tetragonal NbSiAs (space group #129), (100) slab, 7.0 Å film by DFT (LDA) => electron work function 4.7 eV
Cu2Al3 (space group I4/mmm), Si substituting for Al (next to 8 Al and 4 Cu), 1 in 15 by DFT-r2SCAN => energy of substitution 0.5 eV
orthorhombic ordered In$_{0.6}$Ga$_{0.4}$P$_{0.4}$As$_{0.6}$ (space group #44) by LAK (remark: doubtful: it includes the strain energy of another functional's geometry) => heat of formation -0.4 eV/atom
carbon, F$_{C}$ center in a sheet, 1 in 32 by DFT-PBEsol => length of lattice vector a 2.420 Å, thickness t measured between outermost atomic centres 2.005 Å, mean dopant–neighbour distance over the 3 closest atoms 2.019 Å, relative change in area per atom -2.255 %
trigonal TaNbCN (space group #156) by DFT-PBEsol => length of lattice vector a 3.010 Å, lattice parameter c 5.447 Å
monoclinic ordered W$_{0.75}$Mo$_{0.25}$SeTe$_{0.25}$S$_{0.75}$ (space group #6) by LDA+SOC (remark: doubtful: it includes the strain energy of another functional's geometry) => heat of formation -0.7 eV/atom
rhombohedral ordered In$_{0.5}$Ga$_{0.5}$S (space group #160), Sn$_{Ga}$ center, 1 in 7 by PET-OMat-S+D3(BJ) (machine-learned potential) => energy of substitution 0.8 eV
cubic ordered CdSe$_{0.75}$S$_{0.25}$ (space group #221), Se$_{S}^{×}$ center, 32-atom cell by DFT-PBE => average DOS within approximately ±0.4 eV of the Fermi level 0.148 states/eV per atom
tetragonal SrCa$_2$PbO (space group #123) by WC => cell volume per atom 24 Å³ per atom
orthorhombic NbWMo$_2$Se$_8$ (space group #25), Sb$_{Se}$ center (site 1 of 4), 1 in 16 by DFT-r2SCAN => average DOS within approximately ±0.4 eV of the Fermi level 0.270 states/eV per atom
rhombohedral TlBiSeTe (space group #160), (11$\bar{2}$0) slab, 6.5 Å film by DFT-PBEsol => mean nearest-neighbor separation 2.835 Å, slab thickness between the outermost nuclei 4.494 Å, separation of the closest pair of atoms 2.778 Å
fluorite-type PtSn2 (space group Fm-3m) by DFT-PBE => length of lattice vector a 6.545 Å, D$_{calc}$ 10.25 g/cm³, mean nearest-neighbor separation 2.834 Å, separation of the closest pair of atoms 2.834 Å; vs lab value: a = 6.42 Å (cF12)
tetragonal MnAu$_4$ (space group #87), (110) slab, 4.6 Å film by DFT-PBEsol => γ$_{surf}$ 1.3 J/m^2
FeB-type YNi, (010) slab, 8.1 Å film by DFT-PBEsol => average DOS within approximately ±0.2 eV of the Fermi level 0.755 states/eV per atom
orthorhombic tantala (space group #65), (010) slab, 13.1 Å film by vdW-DF-cx => computed smallest valence-to-conduction band gap at the same k-point 1.857 eV; vs lab value: bulk Ta2O5 (Amm2): band gap = 4.0 eV (powder, diffuse reflectance)
cubic palladium (space group #225), (001) slab, 7.7 Å film by LDA+SOC => electron work function 5.5 eV; vs lab value: Pd (fcc, Fm-3m): work function = 4.97 eV (photoelectric)